First-principles data

According to r2SCAN, CrB-type ZrAl in #63 has a volume per atom of 19.6 A^3/atom.
At the r2SCAN+U level, BaV8O21 in P-1 shows a volume per atom of 13.3 A^3/atom.
At the optB86b-vdW level, rhombohedral antimony selenide shows a volume per atom of 27.1 A^3/atom. When Sb2Se3 (Pnma) is measured, the volume is 27.09 Å³/atom (diffraction).
According to r2SCAN, Na2Sc2B2TeO10 in #14 has a volume per atom of 10.9 A^3/atom.
At the r2SCAN+rVV10 level, MgZnTeSe in #160 shows a volume per atom of 27.3 A^3/atom.
At the r2SCAN level, Sr16Al24AsO48Se3 in #216 shows a volume per atom of 17.6 A^3/atom.
At the r2SCAN level, ScAuSi in #187 shows a volume per atom of 17.7 A^3/atom. In the lab, ScAuSi (P-6m2) shows a volume of 17.42 Å³/atom (diffraction).
According to r2SCAN, PtInSn in #216 has a volume per atom of 22.2 A^3/atom.
At the r2SCAN level, CdGaSbTe in #31 shows a volume per atom of 31.8 A^3/atom.
At the r2SCAN+rVV10 level, Na2Sn2Se3 in #14 shows a volume per atom of 27.1 A^3/atom.
At the OFR2 level, CrPt2 in #139 shows a volume per atom of 14.2 A^3/atom.
According to HSEsol, Mg8ZrSn7As16 in I-4 has a volume per atom of 27.1 A^3/atom.
At the r2SCAN+rVV10 level, rhombohedral lanthanum gallate shows a volume per atom of 11.7 A^3/atom. In the lab, LaGaO3 (R-3c) shows a volume of 11.91 Å³/atom (diffraction).
At the r2SCAN level, CuInTeS in #9 shows a volume per atom of 25.4 A^3/atom.
At the r2SCAN+rVV10 level, GeAsSe in #52 shows a volume per atom of 25.7 A^3/atom. When GeAsSe (Pnna) is measured, the volume is 24.94 Å³/atom (diffraction).
According to HSEsol, double perovskite lanthanum zinc titanate has a volume per atom of 12.0 A^3/atom. Experiment gives La2ZnTiO6 (P21/c) a volume of 12.33 Å³/atom (diffraction).